When La2RhAs2 in P63/mmc is calculated with r²SCAN+rVV10, the mean Bader charge on lanthanum atoms is 1.64 e, the mean Bader charge on rhodium atoms is -0.74 e and the mean Bader charge on arsenic atoms is -1.26 e. When Sn-119 Mossbauer data on I8InSn3 in R-3m, No. 166 is calculated with r²SCAN+rVV10, the Sn isomer shift δ (vs. CaSnO3 or SnO2) is 4.05 mm/s, the QS(Sn) is -0.06 mm/s, the Vzz(Sn) is 0.69 ×10²¹ V/m² and the Sn quadrupolar asymmetry parameter ηQ is 0.01. When As2La4O4S5 in P1, No. 1 is calculated with r²SCAN, the energy offset between the first and second valence bands is 0.68 eV. When Al2P4Sr3 in Pnnm, No. 58 is calculated with r²SCAN+rVV10, the elastic constant C44 is 54.6 GPa, the elastic constant C55 is 39.4 GPa and the elastic constant C66 is 32.3 GPa. When Te4V in P4/mcc, No. 124 is calculated with r²SCAN+rVV10, the Pugh's ductility index (B/G) is 1.67, the longitudinal speed of sound is 3.19 km/s, the S-wave velocity VS is 1.84 km/s, the Debye-averaged speed of sound is 2.04 km/s, the Debye temperature (ΘD) is 197 K and the minimum lattice contribution to the thermal conductivity is 0.40 W m⁻¹ K⁻¹. When Pd2PtSc3 in P-3m1, No. 164 is calculated with r²SCAN, the L* is 73, the color coordinate a* is 4, the b* (CIELAB color) is 31 and the C* (CIELAB color) is 31. When TlCeSn2Br8 in P2/m is calculated with r²SCAN+U, the Ce magnetic moment is 1.01 μ_B. We ran r²SCAN on O8PaSi2Th in I-4m2, No. 119 and found that its ΔEf is -3.5 eV atom⁻¹. We ran r²SCAN on Ag2Au2Sr7 in Imm2, No. 44 and found that its distance between the nearest strontium and gold atoms is 3.24 angstrom and its distance between the nearest strontium and silver atoms is 3.26 angstrom. When CrNO5Ta2 in Pmn2_1, No. 31 is calculated with r²SCAN+U, the absolute local spin moment on Cr including SOC is 2.45 μ_B. When As2Ga2Sr in P6_3/mmc, No. 194 is calculated with r²SCAN, the occupied As 4p band center relative to the valence band maximum is -3.35 eV. When CaMg2Zn6 in Immm is calculated with r²SCAN, the shortest Zn–Zn bond length is 2.54 angstrom, the distance between the nearest magnesium and zinc atoms is 2.75 angstrom and the distance between the nearest calcium and zinc atoms is 3.00 angstrom. We ran r²SCAN on INaO6Pb2 in Fm-3m, No. 225 and found that its per-atom electron population of the occupied O(2p) states is 5.0 and its occupied O 2p band center relative to the valence band maximum is -2.10 eV. We ran r²SCAN on NSnZr2 in P6_3/mmc, No. 194 and found that its optical reflectivity R at 450 nm is 57 %, its optical reflectivity R at 550 nm is 53 %, its optical reflectivity R at 633 nm is 50 % and its optical reflectivity R at 650 nm is 50 %. When As4NiPd3Zr3 in Pm, No. 6 is calculated with r²SCAN, the bulk elastic modulus is 136 GPa. We ran r²SCAN+rVV10 on Na3HoBr6 in R3 and found that its electron effective mass in the ab plane is 2.6 mₑ and its effective mass of electrons along the crystallographic c axis is 14 mₑ. We ran r²SCAN on Cu2F8GdTl in I422, No. 97 and found that its electron effective mass m* is 7.00 mₑ. We ran r²SCAN+rVV10 on GeSi2Te3Y6 in C2/m, No. 12 and found that its ratio of absorption cross-section to particle volume for a small sphere suspended in water at wavelengths of 400 to 700 nm is 14 μm²/μm³ and its ratio of absorption cross-section to particle volume for a small sphere suspended in water at wavelengths of 700 to 1350 nm is 5.6 μm²/μm³. When MnCo2Zn2 in R-3m is calculated with r²SCAN, the elastic constant C11 is 280 GPa, the elastic constant C12 is 93.0 GPa, the elastic constant C13 is 43.1 GPa, the elastic constant C33 is 306 GPa, the elastic constant C44 is 46.5 GPa and the elastic constant C14 is -42.8 GPa. We ran r²SCAN+U on O3V2 in P-1, No. 2 and found that its computed lowest direct bandgap is 1.21 eV. Measurements on O3V2 (monoclinic, antiferromagnetic insulator, C2/c) find a band gap of 0.75 eV (single crystal, optical conductivity). When Mn6NiRh5 in Immm, No. 71 is calculated with r²SCAN, the Ni magnetic moment is 0.98 μ_B. We ran r²SCAN+U on CrF6Ni in R-3, No. 148 and found that its electron effective mass in the ab plane is 16 mₑ and its effective mass of electrons along the crystallographic c axis is 17 mₑ. When Pt14TiV in P4/mmm, No. 123 is calculated with r²SCAN, the atomic volume is 15 Å3/atom. When Ce3ONSe2 in C2/m is calculated with HSE06, the computed lowest direct bandgap is 1.54 eV.